First-principles data

- rhombohedral Sb₂Se₃ in R-3m, no. 166, ultrathin sheet, 1 layer: optB88-vdW ionisation energy 5.65 eV; vs lab value: Sb2Se3 (orthorhombic, Pbnm setting, Pnma): ionisation energy = 5.13 eV ((100) face, XPS valence band edge and secondary electron cut-off)
- MnP₂S₆Sn in C2, no. 5, ultrathin sheet, 2 layers: rev-vdW-DF2 ionisation energy 5.61 eV
- SSe₃SnZr in Cm, no. 8, ultrathin sheet, 1 layer: DFT (LDA) ionisation energy 6.14 eV
- Bi₂CaMg₂ in P-3m1, no. 164, (0001) surface plane, 22.8 Å film: SCAN ionisation energy 3.82 eV
- NaInSe2 in R-3m, (11-20) surface, 4.0 Å film: DFT-PBEsol ionisation energy 5.64 eV
- molysite (Cl₃Fe), ultrathin sheet, 1 layer: rVV10 (remark: not the ground state) ionisation energy 7.26 eV
- CdCl2-type I₂Ni, ultrathin sheet, 1 layer: rev-vdW-DF2 (remark: not the ground state) ionisation energy 5.28 eV
- LaSbTe in P4/nmm, no. 129, (101) surface plane, 7.9 Å film: DFT-PBEsol ionisation energy 4.96 eV
- ordered AlP₀.₅As₀.₅ in R3m, no. 160, (11-20) surface plane, 7.9 Å film: PBE+D3 ionisation energy 5.38 eV
- β-Ga₂O₃ in C2/m, no. 12, (100) surface plane, 17.9 Å film: HSE06@PBE ionisation energy 8.33 eV
- AlAs, (110) surface plane, 14.2 Å film: PBE+D3 ionisation energy 5.38 eV; vs lab value: AlAs (F-43m): ionisation energy = 6 eV
- ordered In₀.₅Ga₀.₅N in Pmc2₁, no. 26, (010) surface plane, 17.5 Å film: DFT-PBE ionisation energy 4.92 eV
- SSe₅Sn₃ in Cm, no. 8, ultrathin sheet, 2 layers: r2SCAN+rVV10 (remark: doubtful) ionisation energy 6.29 eV
- Al2TeSe in R3m, sheet, 1 layer: PBE+D3(BJ) (remark: doubtful) ionisation energy 5.33 eV
- Na₂NbO₆Ta in R-3, no. 148, (11-20) surface plane, 11.0 Å film: DFT-PBEsol ionisation energy 6.53 eV
- ZnWO4 in P2/c, (001) surface, 10.0 Å film: RPBE ionisation energy 7.62 eV